First-principles data

| formula | space group | system | experiment | theory | remark | result |
|---|---|---|---|---|---|---|
| RaCd2As2 | I4/mmm | - | - | r2SCAN meta-GGA | - | volume 27.6 Å³ per atom |
| LiNO3 | R-3c, #167 | - | highest zone-centre phonon 1385 cm⁻¹ (single crystal, polarized Raman spectroscopy) | r2SCAN meta-GGA | without LO-TO splitting | highest zone-center phonon 1405 cm⁻¹ |
| Cs2SnSe3 | C2/m, #12 | - | - | HSE06 hybrid DFT | - | computed band gap 2.80 eV |
| YMgAl | P-62m, #189 | - | - | r2SCAN meta-GGA | - | share of sunlight that a flat surface absorbs 38 %; plasmonic quality −ε1/ε2 at 300 nm 0.30; reflectance at 300 nm 44 %; transmittance of daylight through a film 10 nm thick 20 %; contrast of the reflectance between polarisations at 300 nm 1 points; ratio of the second-greatest to the greatest of the three principal plasma energies 0.62 |
| Ta2S | P4/nmm, #129 | - | - | r2SCAN+rVV10 | - | spin polarisation of the current, negative for the minority spin 0.0 %; root-mean-square Fermi velocity 3.52 10⁵ m/s; lowest plasma frequency of any direction 2.63 eV; resistivity times mean free path 17.5 10⁻¹⁶ Ω m²; resistivity times mean free path, along the best axis 14.4 10⁻¹⁶ Ω m²; resistivity times mean free path, along the worst axis 30.8 10⁻¹⁶ Ω m² |
| BiSbTe2 | P3m1 | wavelength: 300, thickness: 10 | - | DFT (PBEsol) | - | reflectance at 300 nm 71 %; plasmonic quality −ε1/ε2 at 300 nm 1.87; lightness L* 92; redness a* 0.00; yellowness b* 0.00; chroma C* 0.00 |
| BaAl2TeI6 | P1, #1 | - | - | r2SCAN meta-GGA | - | change of the mean refractive index with pressure 131.13 10⁻³ per GPa; largest stress-optic coefficient 50.33 per TPa; largest acousto-optic figure of merit for longitudinal sound 313.64 10⁻¹⁵ s³/kg; largest Brillouin figure n⁷p²/ρv 1190.3 10⁻⁹ m² s/kg |
| V5Mo7P4 | C2, #5 | - | - | r2SCAN meta-GGA | - | root-mean-square Fermi velocity 2.28 10⁵ m/s |
| cotunnite-type ThS2 | - | - | - | a calculation of effective masses (r2SCAN on HSE06's structure, without spin-orbit coupling) | - | hole mass in the lightest direction 0.48 mₑ; hole mass in the heaviest direction 1.15 mₑ; holes' distance to the next band at their edge 0.11 eV; electrons' least distance to the next band, among the states near their edge 0.66 eV; holes' least distance to the next band, among the states near their edge 0.05 eV |
| ThSnI6 | P-31c, #163 | - | - | r2SCAN+rVV10 | - | formation energy -1.03 eV per atom |
| SrHgTeS | Cmc21 | - | - | r2SCAN with independent particles and vdW-DF-cx's gap, at long wavelengths | - | long-wave birefringence by independent particles 0.311; long-wave refractive index by independent particles 3.15 |
| NbSiAs | P4/nmm, #129 | pair: As Si | - | a learned potential | - | cost of the cheapest exchange of two atoms by a learned potential 1.03 eV; height of the lowest other order in a small cell by a learned potential 190 meV per atom |
| YPdGa2 | Cmcm, #63 | - | - | r2SCAN meta-GGA | - | share of sunlight that a flat surface absorbs 44 %; plasmonic quality −ε1/ε2 at 633 nm 0.08; reflectance at 633 nm 54 %; transmittance of daylight through a film 10 nm thick 27 %; contrast of the reflectance between polarisations at 633 nm 17 points; mean ε2 of the transitions between bands from 800 to 2500 nm 27.7 |
| BaAgP | P63/mmc | - | volume 25.76 Å³/atom (diffraction) | BEEF-vdW | - | volume 26.9 Å³ per atom |
| ZrOsH6 | Fm-3m, #225 | element: H | - | a learned potential, harmonic, on a structure that the potential relaxed and DFT didn't | - | lowest optical phonon at Γ (negative if imaginary) by a learned potential -568 cm⁻¹; highest phonon at Γ without the LO shift by a learned potential 2713 cm⁻¹; lowest phonon among the waves that double the cell (negative if imaginary) by a learned potential -625 cm⁻¹; most imaginary phonon (negative, or 0 if there is none) by a learned potential -625 cm⁻¹; top of the phonon spectrum by a learned potential 2713 cm⁻¹ |
| Na2Li3Hg2Bi5 | I4mm, #107 | - | - | r2SCAN+rVV10 | - | lowest optical vibration at Γ 9 cm⁻¹; highest vibration at Γ, without the longitudinal shift 253 cm⁻¹ |
| Bi2HgTe4 | R-3m | - | - | rev-vdW-DF2 | - | magnetic moment 0.00 μB per atom |
| Cs2Au2Cd | Immm, #71 | - | - | r2SCAN meta-GGA | - | volume 34.0 Å³ per atom |
| PdAl2 | Fm-3m, #225 | - | - | DFT (PBEsol) | - | volume 17.0 Å³ per atom |
| Ba3GeN | Pnma | - | - | r2SCAN meta-GGA | - | density 5.17 g/cm³; cohesive energy 3.52 eV/atom; states at Fermi level 0.893 per eV per atom |
| Rb3InGaP3 | P-6, #174 | - | - | r2SCAN+rVV10 | - | volume 30.6 Å³ per atom |
| KSr(CO3)F | P-6m2, #187 | - | - | DD-r2SCANH with spin-orbit coupling | - | excess of the least direct gap over the band gap by DD-r2SCANH 0.00 eV |
| AgBaLuSe3 | Cmcm, #63 | - | - | r2SCAN+rVV10 | - | density 6.99 g/cm³; energy above competing phases -7 meV/atom; cohesive energy 4.77 eV/atom |
| ReAsTe | Pmn21 | - | - | r2SCAN meta-GGA | - | formation energy -0.02 eV per atom |
| ScMoC2 | R3m, #160 | - | - | r2SCAN meta-GGA | - | magnetic moment 0.00 μB per atom |
| RbBS8 | C2 | - | - | time-dependent LDA | - | main peak of electron energy loss by TDDFT 20.4 eV |
| Ca3Au3SnP2 | P-62m, #189 | - | - | r2SCAN meta-GGA | - | formation energy -0.87 eV per atom |
| CoPS3 | C2/m, #12 | - | - | r2SCAN meta-GGA | - | magnetic moment 0.00 μB per atom |
| Ru2NbGa | I4/mmm, #139 | - | - | r2SCAN meta-GGA | - | volume 14.6 Å³ per atom |
| AgGe2SbTe4 | P4/mmm, #123 | - | - | r2SCAN+rVV10 | - | magnetic moment 0.00 μB per atom |
| CrP2 | C2/m, #12 | - | - | r2SCAN meta-GGA | - | magnetic moment 0.00 μB per atom |
| MgCu4P2 | R-3m, #166 | - | - | r2SCAN meta-GGA | - | volume 13.7 Å³ per atom |